{"formula": "rhombohedral S2W", "case": "+1.5% uniaxial strain along [1-100], other dimensions held", "observed": "unstrained S2W (3R, R3m): optical gap = 2.07 eV", "xc": "HSE06+D3", "theoretical band gap [eV]": 1.64}
{"formula": "tetragonal TeZn", "sg": "P42/mnm, #136", "case": "+4.5% shear strain between [110] and [001]", "observed": "unstrained TeZn (F-43m): band gap = 2.39 eV (2 K)", "xc": "HSE", "theoretical band gap [eV]": 2.18}
{"formula": "tetragonal Al2Ba2O5", "sg": "P4/mmm, #123", "xc": "HSE", "theoretical band gap [eV]": 2.69}
{"formula": "rhombohedral AlNb3TiW3", "sg": "R3, #146", "case": "+0.75% uniaxial strain along [11-20]", "xc": "GGA-PBEsol", "theoretical band gap [eV]": 0.00}
{"formula": "tetragonal Mn5O13Sr5", "sg": "P4/m, #83", "xc": "r²SCAN", "remark": "not the ground state", "theoretical band gap [eV]": 0.00}
{"formula": "monoclinic MnSe4W", "sg": "C2/m, #12", "xc": "r²SCAN+rVV10", "theoretical band gap [eV]": 0.00}
{"formula": "monoclinic O3Sb2", "sg": "P21/c, #14", "observed": "O3Sb2 (senarmontite, Fd-3m): band gap = 4.2 eV", "xc": "rev-vdW-DF2", "theoretical band gap [eV]": 2.17}
{"formula": "triclinic Cl12ReTe2", "sg": "P-1, #2", "xc": "r²SCAN-L", "theoretical band gap [eV]": 1.20}
{"formula": "tetragonal Fe3Pd3Pt2", "sg": "P-4m2, #115", "xc": "GGA-PBEsol", "theoretical band gap [eV]": 0.00}
{"formula": "triclinic Fe3HfSb2Ti", "sg": "P1, #1", "xc": "HSE", "theoretical band gap [eV]": 1.78}
{"formula": "Ba5Ga5Si", "sg": "P-6m2", "xc": "GGA-PBEsol", "theoretical band gap [eV]": 0.00}
{"formula": "SnO", "sg": "Pmn21", "case": "-1.5% biaxial strain in the (100) plane", "observed": "unstrained SnO (P4/nmm): band gap = 0.7 eV", "xc": "RS-DDH", "theoretical band gap [eV]": 2.02}
{"formula": "rhombohedral Cr2KO8RbSr", "sg": "R3m, #160", "case": "+4.5% biaxial strain in the (0001) plane, other dimensions held", "xc": "GGA-PBEsol", "theoretical band gap [eV]": 2.86}
{"formula": "tetragonal Co4GaGe2Li", "sg": "P4/mmm, #123", "xc": "HSE", "theoretical band gap [eV]": 0.00}
{"formula": "hexagonal FePtSi", "sg": "P63/mmc, #194", "xc": "PBEsol+DMFT", "theoretical band gap [eV]": 0.00}
{"formula": "NbSeSH", "sg": "R3m", "case": "-4.5% uniaxial strain along [11-20]", "xc": "DD-r²SCANH", "theoretical band gap [eV]": 2.15}